Calculated properties

Compound  Space group  Case  Theory  Remark  Result  expt.
ordered Ti0.8Zr0.2Se2  P-3m1  +2.25% shear strain between [1-100] and [11-20]  TM  -  density of states within about 0.4 eV of the Fermi level 0.329 states/eV per atom  -
Cr2Ti3O8 (chromium titanium oxide)  C2/m  -  PBEsol  -  largest spin moment on one atom 2.569 μB  -
Cd3Mg2Te5  R3m  +2.4% biaxial strain in the (0001) plane  LDA  -  hole mass (harmonic mean over directions) 0.241 m_e  -
Cd4ZnSTe4  Cm  -  PBEsol  -  energy of formation -0.42 eV/atom  -
Pb2RuTaO6 (lead ruthenium tantalum oxide)  P4/mmm  -  LDA (VWN)  -  density of states within about 0.2 eV of the Fermi level 0.434 states/eV per atom; spin polarisation near the Fermi level -8.61 %; largest spin moment on one atom 0.260 μB  -
PdAgCuO4  Imma  -  MACE-MPA-0 (machine-learned potential)  without LO-TO splitting  top optical phonon 466 cm-1  -
intermetallic Ta2Co3Al  P4/mmm  -  TPSS  doubtful: it includes the strain energy of another functional's geometry  energy of formation -0.29 eV/atom  -
MoVSSe3  P3m1  -  PBEsol+DMFT  -  largest lasting moment of a d shell in the paramagnet 0.543 μB; largest instantaneous moment of a d shell 1.932 μB; mass enhancement of the quasiparticles 1.449  -
half-Heusler NiMnSb  -  +0.75% biaxial strain in the (001) plane  WC  -  density of states within about 0.2 eV of the Fermi level 0.247 states/eV per atom; mean Fermi velocity 8.092 10⁵ m/s; spin polarisation near the Fermi level 95.47 %; largest spin moment on one atom 3.583 μB  unstrained NiMnSb (F-43m): ordered moment = 3.85 μB (for Mn, XMCD sum rules)
CrFe2Ni5  I4/mmm  -  optB86b-vdW  doubtful  net moment 0.64 μB/atom  -
intermetallic Ta2MoFe  Fm-3m  -  rSCAN  -  density of states within about 0.2 eV of the Fermi level 0.330 states/eV per atom; mean Fermi velocity 3.889 10⁵ m/s  -
CI3F3Si  C2/m  -  rVV10  -  hole mass (harmonic mean over directions) 1.732 m_e  -
osmium hexafluoride  P-31m  -  LDA  -  density of states within about 0.2 eV of the Fermi level 0.754 states/eV per atom; spin polarisation near the Fermi level 99.72 %; largest spin moment on one atom 1.255 μB  -
HfGe (hafnium germanide)  P6_3/mmc  -  HSE06  -  computed band gap 0.00 eV  HfGe (Pnma): band gap = 0 eV (metallic, no gap)
MgAgAlTe3  Cm  -  GW (G0W0@r²SCAN)  -  computed band gap 1.90 eV  -
BaCu2SiSe4  I222  -0.8% uniaxial strain along [100]  HSE06  -  lattice constant a 6.413 Å; lattice constant b 7.622 Å; lattice constant c 8.329 Å; density 4.963 g/cm³; mean distance to the nearest neighbour 2.429 Å; shortest distance from Ba to its first shell of neighbours 3.392 Å  unstrained BaCu2SiSe4 (trigonal): density = 5.281 g/cm³ (single crystal, calculated from X-ray cell)
Ag2CoSnS4  I-4  +1% biaxial strain in the (001) plane  PBEsol  -  net moment 0.00 μB/atom  -
NbW3S2Se6  P-6m2  -  GFN1-xTB (tight binding)  -  density of states within about 0.4 eV of the Fermi level 0.298 states/eV per atom  -
Ca2Pt2Hg  Immm  -  PET-OMat-S (machine-learned potential)  -  lowest optical phonon at the zone centre (negative if imaginary) 50.34 cm⁻¹  -
intermetallic Li2ThBi2  P-3m1  at 3 GPa  HSE12+SOC  doubtful: the gap is so narrow that the bands may be crossed or inverted  computed band gap 0.05 eV  -
Sc3IrO6 (scandium iridium oxide)  R-3  +1% biaxial strain in the (0001) plane  HSE06  -  computed band gap 3.84 eV  -
LiHg2InSe2S2  P-4  +2% biaxial strain in the (001) plane, other dimensions held  rSCAN  -  computed band gap 0.94 eV  -
InB3N2P2  Pmm2  +3% biaxial strain in the (010) plane  AK13  -  reflectance at 589 nm 29.44 %; refractive index at 589 nm 2.736; extinction coefficient at 589 nm 1.246; refractive index at 193 nm 2.971; extinction coefficient at 193 nm 0.878  -
Lu2AlNbO7 (lutetium aluminum niobium oxide)  Cm  -  HSEsol  -  computed smallest direct gap 5.764 eV  -